Simulation summary

triclinic CuZn3InS5 in P1 | Boltzmann equation in r²SCAN | r2SCAN BTE coherent share of κ_lat at 300 K 1.75 % | lattice thermal conductivity anisotropy κ_max/κ_min at 300 K (r2SCAN) 1.16 | lattice thermal conductivity along the least conductive direction at 300 K (r2SCAN) 11.16 W/mK | mean relative phonon linewidth at 300 K (r2SCAN) 1.9 % | average lattice thermal conductivity at 300 K from the Boltzmann transport equation with r2SCAN 11.93 W/mK
chalcopyrite CuAlS2 | Boltzmann equation in r²SCAN | r2SCAN BTE coherent share of κ_lat at 300 K 1.81 % | ratio of κL in the most conductive direction to that in the least conductive at 300 K (Boltzmann transport, r²SCAN) 1.03 | lattice thermal conductivity along the least conductive direction at 300 K (r2SCAN) 6.90 W/mK | mean relative phonon linewidth at 300 K (BTE, r2SCAN) 2.39 % | average lattice thermal conductivity at 300 K from the Boltzmann transport equation with r2SCAN 7.05 W/mK
sphalerite (ZnS) | Boltzmann equation in r²SCAN+rVV10 | r2SCAN BTE coherent share of κ_lat at 300 K 1.00 % | ratio of κL in the most conductive direction to that in the least conductive at 300 K (Boltzmann transport, r²SCAN) 1.00 | smallest principal value of the lattice thermal conductivity tensor at 300 K from the Boltzmann transport equation with r²SCAN 38.64 W/mK | mean relative phonon linewidth at 300 K (BTE, r2SCAN) 1.50 % | direction-averaged lattice thermal conductivity κL at 300 K from dispersion-corrected r2SCAN 38.6 W/mK; vs observed: thermal conductivity = 27 W/(m K) (300 K)
monoclinic HfMoSb4 in Cm | Boltzmann equation in r²SCAN | r2SCAN BTE coherent share of κ_lat at 300 K 0.69 % | mean relative phonon linewidth at 300 K (r2SCAN) 0.6 %
tetragonal Cu2BeSiTe4 in I-42m | Boltzmann equation in r²SCAN | r2SCAN BTE coherent share of κ_lat at 300 K 0.63 % | ratio of κL in the most conductive direction to that in the least conductive at 300 K (Boltzmann transport, r²SCAN) 1.29 | smallest principal value of the lattice thermal conductivity tensor at 300 K from the Boltzmann transport equation with r²SCAN 11.19 W/mK | mean relative phonon linewidth at 300 K (BTE, r2SCAN) 0.90 % | r2SCAN direction-averaged lattice thermal conductivity κL at 300 K 13.3 W/mK
rhombohedral Ti8O13 in R-3 | Boltzmann equation in r²SCAN | r2SCAN BTE coherent share of κ_lat at 300 K 26.81 % | ratio of κL in the most conductive direction to that in the least conductive at 300 K (Boltzmann transport, r²SCAN) 1.13 | smallest principal value of the lattice thermal conductivity tensor at 300 K from the Boltzmann transport equation with r²SCAN 2.48 W/mK | mean relative phonon linewidth at 300 K (BTE, r2SCAN) 4.46 % | r2SCAN direction-averaged lattice thermal conductivity κL at 300 K 2.59 W/mK
rhombohedral Sb2TeBr in R-3m | Boltzmann equation in r²SCAN+rVV10 | r2SCAN BTE coherent share of κ_lat at 300 K 4.65 % | ratio of κL in the most conductive direction to that in the least conductive at 300 K (Boltzmann transport, r²SCAN) 6.95 | smallest principal value of the lattice thermal conductivity tensor at 300 K from the Boltzmann transport equation with r²SCAN 0.41 W/mK | mean relative phonon linewidth at 300 K (BTE, r2SCAN) 2.69 % | direction-averaged lattice thermal conductivity κL at 300 K from dispersion-corrected r2SCAN 2 W/mK
tetragonal ordered Mg0.5Zn0.5S in P-4m2 | Boltzmann equation in r²SCAN | r2SCAN BTE coherent share of κ_lat at 300 K 0.51 % | lattice thermal conductivity anisotropy κ_max/κ_min at 300 K (r2SCAN) 1.26 | lattice thermal conductivity along the least conductive direction at 300 K (r2SCAN) 15.1 W/mK | mean relative phonon linewidth at 300 K (r2SCAN) 1.0 % | average lattice thermal conductivity at 300 K from the Boltzmann transport equation with r2SCAN 17.67 W/mK
In4SnS4 in Pa-3 | Boltzmann equation in r²SCAN | r2SCAN BTE coherent share of κ_lat at 300 K 3.74 % | ratio of κL in the most conductive direction to that in the least conductive at 300 K (Boltzmann transport, r²SCAN) 1.00 | smallest principal value of the lattice thermal conductivity tensor at 300 K from the Boltzmann transport equation with r²SCAN 4.37 W/mK | mean relative phonon linewidth at 300 K (BTE, r2SCAN) 1.18 % | r2SCAN direction-averaged lattice thermal conductivity κL at 300 K 4.37 W/mK
rhombohedral Ba2Hf7O16 in R-3 | Boltzmann equation in r²SCAN | r2SCAN BTE coherent share of κ_lat at 300 K 13.99 % | ratio of κL in the most conductive direction to that in the least conductive at 300 K (Boltzmann transport, r²SCAN) 1.56 | lattice thermal conductivity along the least conductive direction at 300 K (r2SCAN) 3.93 W/mK | mean relative phonon linewidth at 300 K (BTE, r2SCAN) 2.67 % | average lattice thermal conductivity at 300 K from the Boltzmann transport equation with r2SCAN 4.67 W/mK
orthorhombic TlGaO2 in Ima2 | Boltzmann equation in r²SCAN | r2SCAN BTE coherent share of κ_lat at 300 K 16.51 % | ratio of κL in the most conductive direction to that in the least conductive at 300 K (Boltzmann transport, r²SCAN) 1.06 | smallest principal value of the lattice thermal conductivity tensor at 300 K from the Boltzmann transport equation with r²SCAN 1.62 W/mK | mean relative phonon linewidth at 300 K (BTE, r2SCAN) 4.62 % | average lattice thermal conductivity at 300 K from the Boltzmann transport equation with r2SCAN 1.66 W/mK
rhombohedral perovskite BiAlO3 | Boltzmann equation in r²SCAN | r2SCAN BTE coherent share of κ_lat at 300 K 12.38 % | ratio of κL in the most conductive direction to that in the least conductive at 300 K (Boltzmann transport, r²SCAN) 1.05 | smallest principal value of the lattice thermal conductivity tensor at 300 K from the Boltzmann transport equation with r²SCAN 4.59 W/mK | mean relative phonon linewidth at 300 K (BTE, r2SCAN) 3.69 % | r2SCAN direction-averaged lattice thermal conductivity κL at 300 K 4.66 W/mK
orthorhombic Mg2OSe in Pmmn | Boltzmann equation in r²SCAN | r2SCAN BTE coherent share of κ_lat at 300 K 4.49 % | ratio of κL in the most conductive direction to that in the least conductive at 300 K (Boltzmann transport, r²SCAN) 1.98 | smallest principal value of the lattice thermal conductivity tensor at 300 K from the Boltzmann transport equation with r²SCAN 5.61 W/mK | mean relative phonon linewidth at 300 K (BTE, r2SCAN) 2.00 % | r2SCAN direction-averaged lattice thermal conductivity κL at 300 K 7.7 W/mK
β-AuSe | Boltzmann equation in r²SCAN+rVV10 | r2SCAN BTE coherent share of κ_lat at 300 K 0.00 % | mode-averaged phonon linewidth normalized by frequency at 300 K in r2SCAN with van der Waals corrections 0.7 %
Cs3SnTe3 in C2/c | Boltzmann equation in r²SCAN+rVV10 | r2SCAN BTE coherent share of κ_lat at 300 K 49.00 % | ratio of κL in the most conductive direction to that in the least conductive at 300 K (Boltzmann transport, r²SCAN) 1.62 | smallest principal value of the lattice thermal conductivity tensor at 300 K from the Boltzmann transport equation with r²SCAN 0.21 W/mK | mean relative phonon linewidth at 300 K (BTE, r2SCAN) 4.80 % | direction-averaged lattice thermal conductivity κL at 300 K from dispersion-corrected r2SCAN 0.25 W/mK
monoclinic GaAl2N3 in Cm | Boltzmann equation in r²SCAN | r2SCAN BTE coherent share of κ_lat at 300 K 0.10 % | ratio of κL in the most conductive direction to that in the least conductive at 300 K (Boltzmann transport, r²SCAN) 1.47 | smallest principal value of the lattice thermal conductivity tensor at 300 K from the Boltzmann transport equation with r²SCAN 105.80 W/mK | mean relative phonon linewidth at 300 K (r2SCAN) 0.3 % | average lattice thermal conductivity at 300 K from the Boltzmann transport equation with r2SCAN 129.20 W/mK